[LDA] CdSe (Fm-3m), at 1 GPa: V/N = 21.2 Å^3/atom [observed: CdSe (P63mc) at ambient pressure: volume = 28.05 Å³/atom (diffraction)]
[r2SCAN] trigonal Ag1 Cd1 La1 Sb2 (P3m1), under 2 GPa: V/N = 27.8 Å^3/atom
[PBEsol] GaAl2P3 (Immm): V/N = 16.2 Å^3/atom
[MS-B86bl] half-Heusler niobium iron antimonide: V/N = 17.2 Å^3/atom
[AM05] ZrTiAl6 (P4/mmm): V/N = 16.1 Å^3/atom
[LDA] rhombohedral Nb2 Ru1 Ti2 (R-3m): V/N = 15.5 Å^3/atom
[PBEsol] monoclinic ordered In0.625Al0.375As (Cm): V/N = 26.0 Å^3/atom
[PBEsol] monoclinic As3 Mg2 Sb1 Zn4 (Cm): V/N = 19.8 Å^3/atom
[r2SCAN] orthorhombic Hf1 Zn5 (Cmmm): V/N = 15.4 Å^3/atom
[r2SCAN] rhombohedral Ba1 Ni2 Si1 (R-3m): V/N = 19.7 Å^3/atom
[r2SCAN] monoclinic Ba4 Pd3 Pt1 Te4 (C2): V/N = 29.5 Å^3/atom
[PBEsol] YRhS (F-43m): V/N = 18.8 Å^3/atom
[r2SCAN] beta-cristobalite silicon(IV) oxide (I-42d), biaxial ε_∥ = +3%, (100) plane: V/N = 16.1 Å^3/atom [observed: unstrained SiO2 (P3221): volume = 12.58 Å³/atom (298 K, diffraction)]
[HSE06] orthorhombic VP (vanadium monophosphide) (Cmcm): V/N = 12.3 Å^3/atom [observed: VP (P63/mmc): volume = 13.62 Å³/atom (diffraction)]
[r2SCAN+D4] antiperovskite La3InO (Pm-3m), uniaxial [110] strain of +0.75%: V/N = 26.2 Å^3/atom
[PBEsol] rhombohedral Al3 Cu1 Nb1 Ta1 (R3m), uniaxial [1-100] strain of +2%: V/N = 15.0 Å^3/atom
[PBEsol] tetragonal Cu1 Pd3 Zn2 (P4/mmm): V/N = 13.4 Å^3/atom
[PET-OMAD-S (machine-learned potential)] rhombohedral Be4 Cd2 S5 Se1 (R3m): V/N = 17.8 Å^3/atom
[EAM (force field)] monoclinic Ag2 Au7 Cu1 (C2): V/N = 16.4 Å^3/atom
[HSE06] SnGe2C (R3m): V/N = 19.3 Å^3/atom
[r2SCAN] monoclinic Al3 As4 Ga2 In1 Sb2 (Cm), uniaxial [100] strain of -3%: V/N = 25.4 Å^3/atom
[r2SCAN+D3(BJ)] Hf2PtS6 (P-3m1): V/N = 21.1 Å^3/atom
[PET-OMAD-S (machine-learned potential)] rhombohedral ordered Sc0.5Al0.5N (R-3m): V/N = 9.7 Å^3/atom
[HSE06] tetragonal FeSb2 (iron diantimonide) (I4/mcm) (remark: doubtful): V/N = 21.2 Å^3/atom [observed: FeSb2 (Pnnm): volume = 20.32 Å³/atom (diffraction)]